r2SCAN+rVV10 gives a (110)-oriented NaSrMgBiTe surface [P4/nmm, No. 129] a specific surface energy of 0.6 J/m2.
DFT (r2SCAN) predicts that the (001) surface of Ag2RhCO2F6 [P-1] has a specific surface energy of 0.1 J/m2.
DFT (r2SCAN) predicts that CrTiO4 [P2_1/c, No. 14] has a calculated energy gap of 0.0 eV.
DFT (r2SCAN) predicts that HfIrSi [Pnma] has a formation energy of -1.2 eV/atom.
r2SCAN+U gives Fe2RuO6 [P4_2/mnm, No. 136] a formation energy of -1.4 eV/atom.
DFT (r2SCAN) gives ZnAl2SiN4 [P2_1, No. 4] a volume of 10 Å^3/atom.
In the lab, ScPO4 (I41/amd) shows a volume of 10.50 Å³/atom (diffraction). AFQMC on the volume (with the RPA's size correction) gives zircon-type ScPO4 [I4_1/amd, No. 141] a V_AFQMC of 10.42 Å^3/atom, an auxiliary-field quantum Monte Carlo correction to the volume of -0.7 % and a B_AFQMC of 169 GPa.
r2SCAN+U predicts that Al2Mo4O9 [P-3c1, No. 165] has a maximum local magnetic moment of 1.66 μB and a μ0M of 0.00 T.
r2SCAN+rVV10 predicts that Ni4Bi2S [P1, No. 1] has a ρ_calc of 9.30 g/cm^3, a formation energy ΔEcp relative to the most competing phases of 83 meV/atom, an atomisation energy per atom of 4.07 eV/atom and an electronic density of states at the Fermi level N(EF) of 0.71 per eV per atom.
r2SCAN+rVV10 gives Y2NiSnSe6 [C2/m, No. 12] a formation energy of -1.2 eV/atom.
DFT (r2SCAN) gives Ni5Pd3 [P4/mmm] (remark: the magnetic order is undecided) a magnetization M of 0.6 μB per atom.
DFT (r2SCAN) predicts that TiHg [P4/mmm, No. 123] has a ρ_calc of 11.09 g/cm^3, a formation energy ΔEcp relative to the most competing phases of -29 meV/atom, an atomisation energy per atom of 2.70 eV/atom and an electronic density of states at the Fermi level N(EF) of 0.67 per eV per atom.
DFT (r2SCAN) predicts that SrCuIn5 [Cmcm, No. 63] (spin polarisation off) has a volume of 26 Å^3/atom.
DFT (r2SCAN) gives SrTa2P2 [I4/mmm, No. 139] a formation energy of -0.9 eV/atom.
DFT (r2SCAN) gives FeVS3 [R3c, No. 161] a calculated energy gap of 0.0 eV.
r2SCAN+rVV10 gives GaGeBi2 [P6_3/mmc, No. 194] a magnetization M of 0.0 μB per atom.
When BN (hexagonal, P63/mmc) is measured, the formation enthalpy is -254.4 kJ/mol, or -1.318 eV/atom (298 K). HSE06+D3 predicts that BN [P6_3mc, No. 186] has a formation energy of -1.4 eV/atom.
r2SCAN+U predicts that Cr2VO5 [P2/c, No. 13] has a volume of 10 Å^3/atom.
r2SCAN+U predicts that Cu2VO3 [P-62c, No. 190] has a formation energy of -1.5 eV/atom.
DFT (r2SCAN) gives CeCuSe2 [P2_1/c, No. 14] a shear modulus G of 34 GPa and a modulus of elasticity of 86 GPa.
DFT (r2SCAN) predicts that GaAl2BN4 [P2_1, No. 4] has a magnetization M of 0.0 μB per atom.
DFT (r2SCAN) predicts that NiGa2ZrN4 [Cm, No. 8] (remark: the magnetic order is undecided) has a maximum local magnetic moment of 1.47 μB, a μ0M of 0.13 T, an unsigned degree of spin polarisation at EF of 21 % and a lowest energy among non-FM spin configurations, referenced to FM of 0.0 meV per magnetic atom.
DFT (r2SCAN) predicts that Cs4SiBr3 [P-42m, No. 111] has a volume of 48 Å^3/atom.
DFT (r2SCAN) predicts that Fe3Al2Ge [P6_3/mmc, No. 194] has a maximum local magnetic moment of 2.31 μB, a μ0M of 0.00 T, an unsigned degree of spin polarisation at EF of 0.00 % and a lowest energy among non-FM spin configurations, referenced to FM of -54 meV per magnetic atom.